Relaxed structures from a DFT study of Cr on As's site in As2Te3 (C2/m)

They can include metastable forms and reference structures, such as a clean host or a free molecule. Learned potentials proposed many of the starting structures, and made any amorphous part.

A periodic cell (19 As, 1 Cr and 30 Te atoms, charge -3, net moment 4 μB), relaxed in DD-RSH-CAM:
50
Lattice="-0.8559 0 9.9521 7.3066 -10.0542 0.0239 7.3066 10.0542 0.0239" pbc="T T T"
Te 5.48 -1.956 0.276
Te 5.48 1.954 0.269
Te 5.288 -6.109 0.41
Te 5.289 6.109 0.402
Te 12.489 0.002 0.534
As 10.044 -4.072 1.368
As 3.009 -1.955 1.391
As 3.01 1.948 1.385
As 10.041 4.067 1.367
As 9.953 0.002 1.57
Te 7.339 -4.228 2.646
Te 7.334 4.221 2.636
Te 7.525 -8.077 2.722
Te 7.522 8.08 2.715
Te 7.268 -0.004 2.824
Te 3.667 -4.086 3.309
Te 3.678 4.084 3.308
Te 10.669 -2.029 3.435
Te 3.697 -0.005 3.412
Te 10.663 2.033 3.437
As 8.153 -2.189 4.134
As 8.146 2.191 4.133
As 8.514 -6.11 4.198
As 1.2 -0.002 4.171
As 8.501 6.106 4.189
As 5.497 -2.408 5.795
As 5.493 2.395 5.79
As 5.485 -6.151 5.95
As 12.592 0.004 5.87
As 5.466 6.156 5.936
Te 10.245 -4 6.592
Te 3.015 -2.015 6.602
Te 10.097 0.004 6.599
Te 3.011 2.007 6.598
Te 10.261 4.004 6.587
Te 6.192 -0.004 6.915
Te 6.305 -8.19 7.42
Te 6.42 4.193 7.431
Te 6.298 8.184 7.41
Te 6.427 -4.185 7.452
Cr 3.83 -0.003 8.367
As 3.649 -4.105 8.58
As 10.758 -1.939 8.649
As 10.761 1.943 8.647
As 3.648 4.104 8.575
Te 8.415 -6.124 9.574
Te 8.239 -2.002 9.6
Te 1.339 -0.004 9.554
Te 8.241 2.004 9.593
Te 8.414 6.119 9.57

A periodic cell (20 As and 30 Te atoms), relaxed in HSE06:
50
Lattice="-0.8559 0 9.9521 7.3066 -10.0542 0.0239 7.3066 10.0542 0.0239" pbc="T T T"
Te 5.382 -2.025 0.343
Te 5.374 2.024 0.35
Te 5.331 -6.055 0.402
Te 5.315 6.051 0.41
Te 12.604 -0.002 0.463
As 2.898 -2.008 1.4
As 2.893 2.019 1.412
As 10.138 4.021 1.449
As 10.119 -4.004 1.455
As 10.094 0.011 1.463
Te 7.318 0.005 2.61
Te 7.452 -8.073 2.72
Te 7.368 -4.066 2.662
Te 7.377 4.065 2.658
Te 7.455 8.064 2.716
Te 3.569 -4.055 3.392
Te 10.753 -2.001 3.447
Te 3.628 -0.007 3.379
Te 10.761 1.988 3.443
Te 3.561 4.042 3.394
As 8.257 -2.012 4.127
As 8.266 2.016 4.127
As 8.393 -6.045 4.176
As 1.166 -0.006 4.185
As 8.4 6.039 4.173
As 5.295 -2.025 5.815
As 5.287 2.032 5.815
As 5.357 -6.069 5.88
As 12.693 -0.007 5.941
As 5.351 6.064 5.886
Te 10.17 -3.995 6.63
Te 2.842 -2.037 6.61
Te 10.197 -0.005 6.628
Te 2.833 2.025 6.613
Te 10.178 3.984 6.627
Te 6.306 -4.022 7.325
Te 6.274 0.004 7.266
Te 6.297 4.018 7.33
Te 6.326 -8.053 7.416
Te 6.323 8.042 7.421
As 3.56 -4.066 8.572
As 10.834 -1.983 8.64
As 3.575 0.012 8.555
As 10.837 1.99 8.628
As 3.544 4.083 8.579
Te 8.363 -6.031 9.649
Te 8.332 -2.012 9.636
Te 1.098 -0.003 9.625
Te 8.339 2.008 9.632
Te 8.378 6.026 9.643

A periodic cell (20 As and 30 Te atoms), relaxed in DD-RSH-CAM:
50
Lattice="-0.8559 0 9.9521 7.3066 -10.0542 0.0239 7.3066 10.0542 0.0239" pbc="T T T"
Te 5.377 -6.056 0.338
Te 5.417 -2.025 0.316
Te 5.426 2.014 0.31
Te 5.403 6.063 0.327
Te 12.684 0.009 0.38
As 10.195 -3.994 1.427
As 2.913 -2.014 1.411
As 10.169 0.004 1.421
As 2.917 2 1.397
As 10.166 3.997 1.43
Te 7.578 -4.059 2.825
Te 7.516 -0.012 2.766
Te 7.543 4.059 2.812
Te 7.639 -8.052 2.884
Te 7.622 8.067 2.881
Te 3.786 -4.051 3.402
Te 11.013 -1.987 3.411
Te 3.839 -0.006 3.404
Te 10.979 1.999 3.409
Te 3.824 4.048 3.418
As 8.68 -6.038 4.334
As 8.55 -2.013 4.268
As 1.404 0.002 4.346
As 8.514 2.008 4.256
As 8.646 6.039 4.324
As 5.075 2.024 5.645
As 5.11 -6.036 5.693
As 5.074 -2.025 5.651
As 12.456 0.003 5.742
As 5.087 6.028 5.661
Te 2.649 -2.02 6.637
Te 10.002 0.002 6.644
Te 2.656 2.019 6.641
Te 9.972 -4.001 6.662
Te 9.978 4.002 6.652
Te 6.157 -4.027 7.14
Te 6.153 -0.008 7.106
Te 6.163 4.03 7.113
Te 6.168 -8.04 7.194
Te 6.166 8.041 7.17
As 3.622 -0.006 8.543
As 3.586 -4.056 8.585
As 10.886 -1.988 8.573
As 10.876 1.99 8.582
As 3.611 4.049 8.582
Te 8.399 -6.04 9.695
Te 8.363 -2.026 9.673
Te 1.103 0.003 9.681
Te 8.35 2.015 9.669
Te 8.373 6.044 9.69

A periodic cell (19 As, 1 Cr and 30 Te atoms, net moment 3 μB), relaxed in HSE06:
50
Lattice="-0.8559 0 9.9521 7.3066 -10.0542 0.0239 7.3066 10.0542 0.0239" pbc="T T T"
Te 5.384 -1.926 0.215
Te 5.385 1.952 0.214
Te 5.389 -6.032 0.365
Te 5.392 6.06 0.362
Te 12.698 0.015 0.46
As 10.185 -3.923 1.404
As 2.935 -2.006 1.405
As 10.213 0.019 1.45
As 2.94 2.03 1.408
As 10.184 3.958 1.408
Te 7.4 0.012 2.614
Te 7.469 -4.045 2.713
Te 7.462 4.069 2.709
Te 7.618 -8.027 2.903
Te 7.614 8.054 2.899
Te 3.796 0.009 3.415
Te 3.75 -4.069 3.45
Te 10.842 -1.972 3.457
Te 10.84 1.998 3.456
Te 3.759 4.089 3.46
As 8.34 -1.982 4.143
As 8.337 2.008 4.14
As 8.608 -6.019 4.332
As 1.357 0.011 4.333
As 8.602 6.041 4.325
As 5.012 2.101 5.536
As 5.022 -2.069 5.55
As 5.225 -6.042 5.763
As 5.216 6.071 5.759
As 12.676 0.014 5.854
Te 10.088 -3.943 6.694
Te 2.654 -1.98 6.662
Te 10.215 0.014 6.659
Te 2.649 2.003 6.66
Te 10.094 3.97 6.692
Te 6.186 -3.978 7.119
Te 5.877 0.013 7.083
Te 6.182 4.004 7.107
Te 6.276 -8.011 7.311
Te 6.275 8.038 7.307
Cr 3.546 0.013 8.423
As 3.611 -4.083 8.604
As 10.927 -1.96 8.601
As 10.924 1.991 8.6
As 3.61 4.113 8.603
Te 8.419 -1.984 9.641
Te 8.417 2.007 9.637
Te 8.417 -6.022 9.701
Te 1.17 0.014 9.739
Te 8.415 6.045 9.695

A periodic cell (19 As, 1 Cr and 30 Te atoms, charge -1, net moment 4 μB), relaxed in HSE06:
50
Lattice="-0.8559 0 9.9521 7.3066 -10.0542 0.0239 7.3066 10.0542 0.0239" pbc="T T T"
Te 5.38 -6.067 0.326
Te 5.439 -2.047 0.28
Te 5.465 2.026 0.291
Te 5.415 6.059 0.317
Te 12.674 0 0.372
As 10.22 -4.002 1.419
As 2.97 -2.014 1.4
As 10.189 -0.003 1.38
As 2.988 1.976 1.385
As 10.181 3.988 1.43
Te 7.488 -0.024 2.733
Te 7.575 -4.084 2.797
Te 7.543 4.06 2.788
Te 7.667 -8.046 2.925
Te 7.648 8.039 2.927
Te 3.795 -4.09 3.415
Te 10.987 -1.994 3.396
Te 3.858 -0.019 3.388
Te 10.951 1.982 3.385
Te 3.831 4.059 3.445
As 8.521 -2.032 4.208
As 8.484 2.007 4.197
As 1.423 -0.01 4.333
As 8.706 -6.069 4.387
As 8.684 6.057 4.387
As 5.02 -2.077 5.571
As 5.033 2.039 5.575
As 5.11 -6.045 5.695
As 12.506 -0.01 5.749
As 5.087 6.001 5.659
Te 2.628 -2.056 6.581
Te 10.074 -0.01 6.641
Te 2.651 2.01 6.617
Te 10 -3.996 6.675
Te 10 3.967 6.663
Te 6.157 -4.025 7.091
Te 5.95 -0.029 7.106
Te 6.169 3.997 7.068
Te 6.183 -8.044 7.191
Te 6.186 8.024 7.164
Cr 3.618 -0.019 8.469
As 3.621 -4.074 8.624
As 10.89 -2.01 8.555
As 10.872 1.987 8.567
As 3.658 4.039 8.629
Te 8.394 -2.048 9.648
Te 8.374 2.003 9.64
Te 8.45 -6.068 9.703
Te 1.204 -0.01 9.724
Te 8.415 6.05 9.695

A periodic cell (19 As, 1 Cr and 30 Te atoms, net moment 3 μB), relaxed in DD-RSH-CAM:
50
Lattice="-0.8559 0 9.9521 7.3066 -10.0542 0.0239 7.3066 10.0542 0.0239" pbc="T T T"
Te 5.421 -1.956 0.288
Te 5.422 1.984 0.288
Te 5.394 -6.04 0.373
Te 5.394 6.066 0.369
Te 12.691 0.014 0.458
As 10.17 -3.955 1.406
As 2.926 -1.994 1.427
As 2.933 2.019 1.433
As 10.172 3.988 1.411
As 10.184 0.016 1.458
Te 7.385 0.014 2.628
Te 7.439 -4.059 2.697
Te 7.436 4.082 2.696
Te 7.571 -8.021 2.839
Te 7.567 8.047 2.837
Te 3.738 -4.049 3.437
Te 3.747 0.01 3.418
Te 3.745 4.071 3.443
Te 10.853 -1.988 3.466
Te 10.854 2.014 3.464
As 8.34 -1.998 4.144
As 8.34 2.023 4.145
As 8.573 -6.027 4.311
As 1.275 0.011 4.281
As 8.568 6.05 4.307
As 5.094 -2.082 5.595
As 5.082 2.112 5.58
As 5.249 -6.034 5.767
As 12.631 0.014 5.828
As 5.244 6.064 5.762
Te 10.167 0.014 6.647
Te 10.097 -3.967 6.675
Te 2.686 -1.982 6.661
Te 2.678 2.006 6.659
Te 10.102 3.994 6.675
Te 5.986 0.016 7.083
Te 6.233 -3.983 7.172
Te 6.226 4.008 7.159
Te 6.278 -8.02 7.296
Te 6.278 8.047 7.294
Cr 3.599 0.014 8.451
As 3.616 -4.065 8.595
As 10.921 -1.963 8.596
As 10.918 1.993 8.595
As 3.613 4.094 8.592
Te 8.399 -1.989 9.638
Te 8.398 2.012 9.637
Te 8.405 -6.028 9.671
Te 1.16 0.013 9.719
Te 8.404 6.051 9.666
